Calculated properties

| crystal | space group | case | lab value | functional | remark | result |
|---|---|---|---|---|---|---|
| ScPdSi | Pnma | - | - | PET-OMAD-S (machine-learned potential) | - | bulk modulus 130 GPa |
| orthorhombic HfW2N | Cmmm | - | - | HSE03 | - | calculated band gap 0.0 eV |
| orthorhombic AlB2N3 | Cmc2_1 | +3% equibiaxial strain in (001), other strain components zero | - | B3LYP | - | calculated smallest direct gap 6.187 eV |
| tetragonal CsRbS | P4_2/mmc | - | - | DFT-PBEsol | - | bulk modulus 16 GPa |
| black elemental phosphorus | Cmce | - | - | r2SCAN+D3(BJ) | - | lowest optical phonon at the zone centre (negative if imaginary) 134.8 cm⁻¹ |
| cubic In4Te3N | Pm-3m | - | - | DFT-r2SCAN | - | density of states within about 0.4 eV of the Fermi level 0.390 states/eV per atom |
| CsRb3TeSe | I212121 | - | - | DFT-r2SCAN | - | hole mass (harmonic mean over directions) 2.258 m_e; highest zone-centre vibration of the computed cell 97.04 cm⁻¹; energy of mixing from CsRb3Te2 and CsRb3Se2 in the P-4m2 structure 5.693 meV/atom |
| CuAlTe2 | R3m | - | CuAlTe2 (chalcopyrite, I-42d): density 5.5 g/cm³ | DFT-r2SCAN | - | density 5.211 g/cm³; mean distance to the nearest neighbour 2.570 Å; lattice constant a 4.283 Å; lattice constant c 20.80 Å; mean distance from the Al site to its 4 nearest neighbours 2.681 Å |
| tetragonal RbK2ReO4 | I-4 | - | - | DFT-PBEsol | - | volume 19 Å³ per atom |
| tetragonal Na2CdTiO4 | I-4 | - | - | RPA@r2SCAN | - | energy of formation -2.2 eV per atom |
| trigonal Ta2Ru | P-3m1 | - | - | DFT-PBEsol | - | density of states within about 0.2 eV of the Fermi level 0.410 states/eV per atom; Drude plasma energy (mean over directions) 4.747 eV; Drude plasma energy (in the basal plane) 4.630 eV; Drude plasma energy (along c) 4.973 eV; resistivity times mean free path, ρλ (mean over directions) 13.27 10⁻¹⁶ Ω m²; resistivity times mean free path, ρλ (in the basal plane) 13.92 10⁻¹⁶ Ω m² |
| orthorhombic PdB | Cmcm | - | - | DFT-PBEsol | - | calculated band gap 0.0 eV |
| hexagonal SnGeN2 | P6_3/mmc | - | - | DFT-HSE06 | - | energy of formation 0.5 eV per atom |
| trigonal ScAl5N6 | P3m1 | biaxial ε∥ = -1.5%, (0001) plane | - | DFT-HSE06 | - | calculated smallest direct gap 4.164 eV |
| orthorhombic HfSnO4 | Cmmm | biaxial ε∥ = +1%, (001) plane | - | DFT-r2SCAN | - | lattice constant a 6.837 Å; lattice constant b 6.887 Å; lattice constant c 3.178 Å; density 8.017 g/cm³; mean distance to the nearest neighbour 2.076 Å; shortest distance from O to its first shell of neighbours 2.073 Å |
| tetragonal SrMgTi2N4 | P4mm | - | - | DFT-r2SCAN | - | density 4.048 g/cm³; mean distance to the nearest neighbour 1.994 Å; lattice constant a 3.785 Å; lattice constant c 7.549 Å; mean distance from the Mg site to its 5 nearest neighbours 2.577 Å |
| PtCoO2 delafossite | - | biaxial ε∥ = +1.2%, (0001) plane | - | vdW-DF-cx | - | mean Fermi velocity 5.847 10⁵ m/s; energy relative to the unstrained cell 3.750 meV/atom; mean in-plane stress, positive in tension 5.182 GPa |
| TiNBr | R-3m | -2% uniaxial strain along [11-20] | - | rVV10 | without LO-TO splitting | top optical phonon 583 cm⁻¹ |
| monoclinic tantalum(V) oxide | C2/m | - | Ta2O5 (Pmmm): volume 12.73 Å³/atom (diffraction) | BLYP | - | volume 19 Å³ per atom |
| rhombohedral copper | R-3m | - | - | GFN1-xTB (tight binding) | - | energy relative to the fcc structure 0.94 meV/atom |
| tetragonal MgTl2SiSe4 | I-42m | biaxial ε∥ = +1%, (001) plane | - | DFT (LDA) | - | volume 25 Å³ per atom |
| orthorhombic ScWB2 | Amm2 | - | - | N12 | - | energy of formation -0.7 eV per atom |
| trigonal Ca3Cd2Cu2As4 | P-3m1 | biaxial ε∥ = -1.5%, (11-20) plane | - | DFT (LDA) | - | volume 20 Å³ per atom |
| hexagonal Ta3Ti2CN4 | P-6m2 | - | - | DFT-PBEsol | - | energy of formation -1.2 eV per atom |